DFT results

PBE+D3(BJ) gives NbWS3Te (P3m1, #156) ((0001) biaxial strain, ε = -0.8%) a strain along the (0001) plane normal of 0.226 %. HSE06@PBE predicts that NaAgTaNbO6 (R3, #146) has a calculated smallest direct gap of 4.849 eV. PET-MAD-S 1.6 (machine-learned potential) predicts that Al4NPAs2 (R3m, #160) has a cell volume per atom of 19 Å³ per atom. PBEsol predicts that Li4Fe3NiO8 (R-3m) has an enthalpy of formation of -1.6 eV per atom. r²SCAN gives a two-dimensional structure of GeS (in the SnS lattice) (remark: doubtful: it relaxed to a cell whose proportions differ from the given one's by over 8%) a CBM depth below vacuum of 3.5 eV. LDA gives ScB2N3 (P63/mmc, #194) a density of states N(E) averaged over approximately E_F ± 0.4 eV of 0.221 states/eV per atom. PBE gives LaV6Sn5 (R-3m, #166) a total magnetic moment per atom of 0.0 Bohr magnetons per atom. Experiment gives In0.5Ga0.5N (alloy, wurtzite, P63mc) a band gap of 1.75 eV (film, 295 K, optical absorption). GW (G₀W₀@PBEsol) gives InGaN2 (P3m1, #156) a calculated smallest direct gap of 1.016 eV. PBEsol gives HfSiC2 (P3m1, #156) a ρ of 7.393 g cm⁻³, an average nearest-neighbor distance of 1.979 Å, a unit cell dimension a of 3.291 Å, a unit cell dimension c of 11.05 Å and a mean bond length between the Hf site and its 4 nearest neighbours of 2.113 Å. r2SCAN+D3(BJ) gives Al2NAs (P3m1, #156) a ρ of 4.130 g cm⁻³, an average nearest-neighbor distance of 2.112 Å, a unit cell dimension a of 3.364 Å, a unit cell dimension c of 17.59 Å and a mean first-shell distance at the As site of 2.363 Å. r²SCAN gives Hf2Ti2AlN3 (P63/mmc, #194) a cell volume per atom of 12 Å³ per atom. MACE-MPA-0 (machine-learned potential) gives In2GaAlO6 (Cm) (remark: without LO-TO splitting) an ω_max(Γ) of 687 cm^-1.